r²SCAN predicts that Ag₈Al₇MoF₃₂ (P1̄) has a volume per atom of 12.1 Å³/atom.

r²SCAN gives LiMgSiS (R3̄m) a volume per atom of 19.6 Å³/atom.

r²SCAN+D4 gives Ta₂Mo₃Te₁₀ (C2/m) a volume per atom of 26.5 Å³/atom.

r²SCAN gives the (001) surface of Ni3B (Pnma) (no spin) a work function φ of 5.06 eV.

As measured, SnTe (cubic, Fm-3m) has a bulk modulus of 43.3 GPa (single crystal, 250 K, from single-crystal elastic constants). r²SCAN+rVV10 gives SnTe (Pnma) an incompressibility of 26 GPa.

r²SCAN+rVV10 gives LaRu₂B₂ (Fddd) a ΔH_f of -0.58 eV per atom.

r²SCAN predicts that Cs₂SnF₄ (I4/mmm) has an incompressibility of 34 GPa.

r²SCAN+rVV10 predicts that InGa₃S₅(011) (P1) has a surface formation energy of 0.47 J m⁻².

r²SCAN gives ordered Ge₀.₅Si₀.₅(010) (P2₁) a surface formation energy of 1.31 J m⁻².

r²SCAN+rVV10 gives a neutral La vacancy in La2IrSi3 (C2221) (La-rich) a defect formation energy of 4.92 eV.

r²SCAN gives La₁₁LuRu₃₆Si₂₃C (Amm2) a ΔH_f of -0.65 eV per atom.

r²SCAN predicts that BaSr₃Be₄F₁₆ (P4̄) has a net spin moment of 0.00 μB/atom.

Experimentally, BiSe (P-3m1) has a formation enthalpy of -48.1 kJ/mol (298.15 K, direct synthesis calorimetry). r²SCAN+rVV10 gives BiSe (Cmcm) a ΔH_f of -0.19 eV per atom.

When BeGeN2 (Pmc21) is measured, the band gap is 4.9 eV (powder, diffuse reflectance). r²SCANh gives BeGeN₂ (Pna2₁) a calculated band-gap energy of 5.01 eV.

HSE06 predicts that Ir₂(SO₄)₃ (Ia3̄d) has a calculated band-gap energy of 3.85 eV.

r²SCAN predicts that LiBTeO₅(221̄) (Cc) (remark: may be polar) has a surface formation energy of 1.07 J m⁻².